First-principles data

When Ni2Pt [Cmcm] is calculated with EAM (force field), the atomic volume is 11.8 Å³ per atom.
When Si3Sn [Pmm2] is calculated with HISS, the atomic volume is 23.0 Å³ per atom.
When Si3SrZn [I4mm] is calculated with PBEsol, the atomic volume is 18.8 Å³ per atom.
When MgBeGeSiAs4 [I-4] is calculated with HSE03, the atomic volume is 21.7 Å³ per atom.
When Heusler Co2MnSb [Fm-3m] is calculated with optB86b-vdW, the atomic volume is 13.3 Å³ per atom.
We ran SCAN on CoCuSnTi [F-43m] and found that its atomic volume is 14.0 Å³ per atom.
We ran r2SCAN on silicon disulfide [Pna2_1] (biaxial ε_∥ = +1.5%, (001) plane) and found that its atomic volume is 22.8 Å³ per atom. As measured, unstrained SiS2 (I-42d) has a volume of 21.34 Å³/atom (diffraction).
When Al5BHf3 [R32] is calculated with HSE06, the atomic volume is 16.3 Å³ per atom.
When ZnNbF6 [P312] (+2.4% biaxial strain in the (0001) plane) is calculated with OFR2, the atomic volume is 12.9 Å³ per atom.
When Hf3S4Se2 [P31m] is calculated with MACE-MPA-0+D3(BJ) (machine-learned potential), the atomic volume is 22.3 Å³ per atom.
When Al2YZn3 [P6/mmm] is calculated with r2SCAN, the atomic volume is 17.3 Å³ per atom.
When MnCo [Pmma] (+1% biaxial strain in the (001) plane) is calculated with mBEEF, the atomic volume is 10.0 Å³ per atom.
When Hf3ZnAl2 [P4/mmm] is calculated with PET-MAD-S 1.6 (machine-learned potential), the atomic volume is 18.1 Å³ per atom.
We ran MACE-MPA-0 (machine-learned potential) on Cr2FePd2 [Cmcm] (remark: doubtful: it relaxed to a cell whose proportions differ from the given one's by over 8%) and found that its atomic volume is 13.5 Å³ per atom.
When GaAl2P2As [P3m1] (+1% uniaxial strain along [11-20]) is calculated with r2SCAN, the atomic volume is 21.3 Å³ per atom.
We ran r²SCAN+rVV10 on PtSiY2 [Amm2] and found that its atomic volume is 22.1 Å³ per atom.
We ran optB86b-vdW on AgAlSTe [Cc] and found that its atomic volume is 25.5 Å³ per atom.
We ran CHGNet 0.3.0 (machine-learned potential) on 4H-copper and found that its atomic volume is 11.8 Å³ per atom. When Cu (Fm-3m) is measured, the volume is 11.49 Å³/atom (180 K, diffraction).
We ran LDA on AuLaSn [F-43m] and found that its atomic volume is 26.6 Å³ per atom.
When Ga3InP3Sb [P3m1] (at a pressure of 1 GPa) is calculated with PET-OMat-S (machine-learned potential), the atomic volume is 24.0 Å³ per atom.
We ran PBEsol on S5TaV [P-1] and found that its atomic volume is 18.3 Å³ per atom.
When Nb5Hf [C2/m] (-0.5% uniaxial strain along [100]) is calculated with PBEsol, the atomic volume is 18.1 Å³ per atom.
We ran MACE-MPA-0 (machine-learned potential) on Na3TaSe4 [I-42m] and found that its atomic volume is 32.7 Å³ per atom.
We ran PBEsol on AsLa6PSe4 [C2/m] and found that its atomic volume is 27.4 Å³ per atom.